DFT results

As measured, CO2 (Pa-3) has a Poisson's ratio of 0.26 (80 K). As measured, CO2 (solid, Pa-3) has a Young's modulus of 13.12 GPa (80 K). At the PBEsol+D3 level, carbon dioxide phase III shows a shear modulus (Hill average) of 5.42 GPa, a Young's modulus (Hill average) of 14.34 GPa and a Poisson's ratio (Hill average) of 0.322.
At the PET-MAD-S 1.6 (machine-learned potential) level, CdPb2Sn3Te5Se (Cm) shows a shear modulus (Hill average) of 14.28 GPa, a Young's modulus (Hill average) of 36.52 GPa, a Poisson's ratio (Hill average) of 0.279, a longitudinal speed of sound in a polycrystal of 2.607 km/s, a transverse speed of sound in a polycrystal of 1.444 km/s and an elastic Debye temperature of 150.3 K.
According to SevenNet-l3i5 (machine-learned potential), CoPt3 (Pmmn) has a shear modulus (Hill average) of 77.89 GPa, a Young's modulus (Hill average) of 211.4 GPa, a Poisson's ratio (Hill average) of 0.357, a longitudinal speed of sound in a polycrystal of 4.388 km/s, a transverse speed of sound in a polycrystal of 2.069 km/s and an elastic Debye temperature of 283.0 K.
At the PET-OMat-S (machine-learned potential) level, calcium platinum arsenide (CaPtAs$_{2}$) (Cmcm, no. 63) shows a shear modulus (Hill average) of 24.83 GPa, a Young's modulus (Hill average) of 67.76 GPa, a Poisson's ratio (Hill average) of 0.364, a longitudinal speed of sound in a polycrystal of 3.942 km/s, a transverse speed of sound in a polycrystal of 1.821 km/s and an elastic Debye temperature of 220.2 K.
According to SevenNet-0 (machine-learned potential), AlGaBSb$_{3}$ (Cm, no. 8) has a shear modulus (Hill average) of 17.87 GPa, a Young's modulus (Hill average) of 48.39 GPa, a Poisson's ratio (Hill average) of 0.354, a Vickers hardness (empirical estimate) of 2.699 GPa, a longitudinal speed of sound in a polycrystal of 3.899 km/s and a transverse speed of sound in a polycrystal of 1.855 km/s.
According to PET-OMat-S+D3(BJ) (machine-learned potential), As2SSe2 (R-3m) has a shear modulus (Hill average) of 21.07 GPa, a Young's modulus (Hill average) of 52.18 GPa, an elastic constant C11 of 100.3 GPa, an elastic constant C12 of 23.35 GPa, an elastic constant C13 of 18.96 GPa and an elastic constant C33 of 29.29 GPa.
According to Stillinger-Weber (force field), ZnCd$_{5}$S$_{5}$Te (P3m1, no. 156) has a shear modulus (Hill average) of 35.86 GPa, a Young's modulus (Hill average) of 91.32 GPa, an elastic constant C11 of 121.2 GPa, an elastic constant C12 of 44.74 GPa, an elastic constant C13 of 39.02 GPa and an elastic constant C33 of 116.9 GPa.
According to MACE-MPA-0+D3(BJ) (machine-learned potential), magnesium tin oxide (MgSn$_{5}$O$_{6}$) (P4mm, no. 99) has a shear modulus (Hill average) of 19.23 GPa, a Young's modulus (Hill average) of 51.24 GPa, an elastic constant C11 of 98.26 GPa, an elastic constant C12 of 82.76 GPa, an elastic constant C13 of 29.30 GPa and an elastic constant C33 of 47.47 GPa.